First-principles data

Crystal  Space group  System  Functional  Remark  Result  experimental value
Ba$_3$ZrPbSnO$_9$  Amm2  -  SevenNet-l3i5 (machine-learned potential)  -  incompressibility 130 GPa  -
Al$_6$MoO$_{12}$  R$\bar{3}$  +3.38% shear, axes [11$\bar{2}$0] and [1$\bar{1}$00]  HSE06  -  theoretical minimum direct band gap 3.719 eV  -
LaZr$_3$Si$_4$  Pm  (001) plane strained biaxially by -2.25%  r²SCAN  -  theoretical band gap 0.00 eV  -
WMoIrPt  Pmm2  +1% uniaxial strain along [001]  r²SCAN  -  density of states within about 0.2 eV of the Fermi energy 0.477 states/eV per atom; average band velocity magnitude at E$_F$ 5.705 10⁵ m/s; strain energy per atom 2.342 meV/atom; uniaxial stress (tension positive) 4.699 GPa  -
AgInNF  R3m  -  PBE+D3(BJ)  -  E$_f$ -0.37 eV per atom  -
Al$_2$B$_2$N$_3$P  Cm  -  HSE06@PBE  -  theoretical band gap 2.63 eV  -
Mg$_4$HfSnO$_8$  P2/m  -  r²SCAN  -  calculated density 5.564 g/cm3; avg. NN distance r$_{NN}$ 2.028 Å; lattice constant a 5.133 Å; lattice parameter b 3.076 Å; c 9.874 Å; lattice parameter β (conventional cell) 90.40 degrees  -
WCrGa$_8$  C2/m  -  GGA-PBE  -  calculated density 8.306 g/cm3; avg. NN distance r$_{NN}$ 2.674 Å; lattice constant a 9.418 Å; lattice parameter b 3.679 Å; c 9.187 Å; lattice parameter β (conventional cell) 94.57 degrees  -
WSSe  -  sheet, with the lattice vectors of TiSSe  GGA-PBEsol  -  theoretical band gap 0.87 eV  -
ordered MgS$_{0.5}$Te$_{0.5}$  P3m1  (11$\bar{2}$0) plane strained biaxially by +1%  GGA-PBEsol  -  theoretical minimum direct band gap 1.353 eV  -
Sr$_2$PbSnO$_6$  P4/mmm  -  MACE-MPA-0 (machine-learned potential)  -  frequency of the lowest Γ-point optical mode (negative values denote imaginary frequencies) -79.38 cm-1  -
Co3Ni2Si10  Immm  -3% biaxial strain in the (100) plane, other dimensions held  GFN1-xTB (tight binding)  -  strain energy per atom 25.75 meV/atom; mean in-plane stress (negative in compression) -10.77 GPa  -
rutile GeO2  P42/mnm  +2.25% biaxial strain in the (001) plane, other dimensions held  LDA  -  theoretical band gap 0.76 eV  unstrained GeO2 (rutile, P42/mnm): band gap = 4.68 eV
CdHg$_2$SeTe$_2$  P3m1  -  Stillinger-Weber (force field)  -  average volume per atom 31.9 Å^3/atom  -
spinel cobalt orthosilicate  -  (001) plane strained biaxially by +1.5%  GGA-PBE  doubtful  lattice strain Δd/d$_0$ of the (001) planes -1.366 %  -
ordered In$_{0.5}$Ga$_{0.5}$Te  I222  (001) plane strained biaxially by -4.5%, remaining dimensions unchanged  GGA-PBE  -  strain energy per atom 25.90 meV/atom; mean in-plane stress (negative in compression) -3.397 GPa  -
NbSSe  -  sheet, biaxially strained in plane by +2%  PW91  -  theoretical band gap 0.00 eV  -
MgCdSSe  R3m  +1.2% uniaxial strain along [0001]  GGA-PBEsol  -  theoretical band gap 1.56 eV  -
InScAl$_2$N$_4$  Pm  -  mBJ  -  electron effective mass m* 0.33 m_e  -
YSc$_2$InN$_4$  P2/m  (001) plane strained biaxially by +2.25%  LAK  -  strain energy per atom 16.48 meV/atom; mean in-plane stress (negative in compression) 9.111 GPa  -
PbS2O5  P21/c  +1% biaxial strain in the (001) plane  GGA-PBEsol  -  average volume per atom 14.9 Å^3/atom  -
Ta$_5$NbN$_3$  Cm  -  LAK  -  density of states within about 0.2 eV of the Fermi energy 0.318 states/eV per atom  -
ordered Sc$_{0.5}$Ga$_{0.5}$N  P3m1  with the lattice vectors of AlGaN$_2$  HSE06  -  theoretical band gap 4.39 eV  -
A15 Mo$_3$Ga  -  -  GGA-PBE  -  calculated density 9.713 g/cm3; avg. NN distance r$_{NN}$ 2.555 Å; lattice constant a 4.963 Å; ⟨d$_{NN}$⟩ (Ga site, 12-fold coordination) 2.774 Å  a = 4.939 Å (65 K, diffraction)